{"compound": "La4AsPI4", "space_group": "C2/m", "method": "r2SCAN+D3(BJ)", "density [g/cm³]": 5.401, "mean distance to the nearest neighbour [Å]": 3.103, "lattice constant a [Å]": 23.14, "lattice constant b [Å]": 4.357, "lattice constant c [Å]": 7.541, "β of the conventional cell [°]": 109.0}
{"compound": "LaNiAs", "space_group": "P6_3/mmc", "method": "DFT (PBEsol)", "density [g/cm³]": 7.593, "mean distance to the nearest neighbour [Å]": 2.627, "lattice constant a [Å]": 4.118, "lattice constant c [Å]": 8.116, "mean distance from the As site to its 3 nearest neighbours [Å]": 2.378}
{"compound": "ZnSe", "space_group": "P4_2/mnm", "method": "r2SCAN meta-GGA", "density [g/cm³]": 5.014, "mean distance to the nearest neighbour [Å]": 2.428, "lattice constant a [Å]": 6.889, "lattice constant c [Å]": 4.029, "shortest distance from Zn to another atom [Å]": 2.428, "experiment": "ZnSe (cubic, F-43m): density 5.262 g/cm³ (single crystal, 298 K)"}
{"compound": "SrLaPd2As2", "space_group": "P-3m1", "method": "r2SCAN meta-GGA", "density [g/cm³]": 7.068, "mean distance to the nearest neighbour [Å]": 2.763, "lattice constant a [Å]": 4.345, "lattice constant c [Å]": 8.465, "mean distance from the Pd site to its 3 nearest neighbours [Å]": 2.509}
{"compound": "Sr2PdPtBi2", "space_group": "Pc", "method": "r2SCAN meta-GGA", "density [g/cm³]": 8.629, "mean distance to the nearest neighbour [Å]": 2.945, "lattice constant a [Å]": 6.464, "lattice constant b [Å]": 6.466, "lattice constant c [Å]": 8.851, "β of the conventional cell [°]": 111.4}
{"compound": "GeS2", "space_group": "P4_2/mnm", "method": "r2SCAN meta-GGA", "density [g/cm³]": 3.755, "mean distance to the nearest neighbour [Å]": 2.326, "lattice constant a [Å]": 5.935, "lattice constant c [Å]": 3.433, "mean distance from the S site to its 3 nearest neighbours [Å]": 2.426, "experiment": "GeS2 (orthorhombic, Fdd2): density 3.01 g/cm³"}
{"compound": "Rb2PI5", "space_group": "I4mm", "method": "HSE06 hybrid DFT", "density [g/cm³]": 3.754, "mean distance to the nearest neighbour [Å]": 2.999, "lattice constant a [Å]": 8.535, "lattice constant c [Å]": 10.16, "mean distance from the I site to its first shell of neighbours [Å]": 2.728}
{"compound": "BiTeS2", "space_group": "C2", "method": "rVV10", "density [g/cm³]": 5.443, "mean distance to the nearest neighbour [Å]": 2.650, "lattice constant a [Å]": 17.59, "lattice constant b [Å]": 4.295, "lattice constant c [Å]": 7.021, "β of the conventional cell [°]": 112.8}
{"compound": "LN-type ZnSnO3", "method": "r2SCAN meta-GGA", "density [g/cm³]": 6.857, "mean distance to the nearest neighbour [Å]": 2.002, "lattice constant a [Å]": 5.270, "mean distance from the Zn site to its 3 nearest neighbours [Å]": 1.992, "experiment": "a = 5.262, c = 14.003 Å (powder)"}
{"compound": "CsLi2AsBr6", "space_group": "R-3", "method": "r2SCAN meta-GGA", "density [g/cm³]": 3.377, "mean distance to the nearest neighbour [Å]": 2.771, "lattice constant a [Å]": 6.783, "lattice constant c [Å]": 25.96, "mean distance from the As site to its 6 nearest neighbours [Å]": 2.663}
{"compound": "B2SbAs", "space_group": "P-4m2", "method": "r2SCAN meta-GGA", "density [g/cm³]": 5.706, "mean distance to the nearest neighbour [Å]": 2.149, "mean distance from As to its 4 nearest neighbours [Å]": 2.119, "mean distance from Sb to its 4 nearest neighbours [Å]": 2.238}
{"compound": "Al4NP2Bi", "space_group": "Pmm2", "method": "r2SCAN meta-GGA", "density [g/cm³]": 4.180, "mean distance to the nearest neighbour [Å]": 2.263, "lattice constant a [Å]": 3.730, "lattice constant b [Å]": 3.773, "lattice constant c [Å]": 11.09, "mean distance from the Al site to its first shell of neighbours [Å]": 2.219}